| Formula | Space group | Method | Volume [Å³/atom] | lab value |
|---|---|---|---|---|
| Al6AsN5 | P31m | PET-OMAD-S (machine-learned potential) | 12.0 | - |
| Ba2Au2Sn | Immm | DFT-LDA | 28.3 | - |
| GaAgTe₂ | P2₁/c | HSE | 30.5 | GaAgTe2 (I-42d): volume = 29.51 Å³/atom (diffraction) |
| AlZn | P4/mmm | r²SCAN | 15.3 | - |
| Ti5CrSi2 | P-4m2 | MACE-MPA-0 (machine-learned potential) | 14.5 | - |
| La5Ag4Cu | P4/mmm | MACE-MPA-0 (machine-learned potential) | 27.4 | - |
| InZn₃Ca | Fmm2 | r²SCAN | 20.6 | - |
| InSbTe₂S | Cm | r2SCAN+D3(BJ) | 29.5 | - |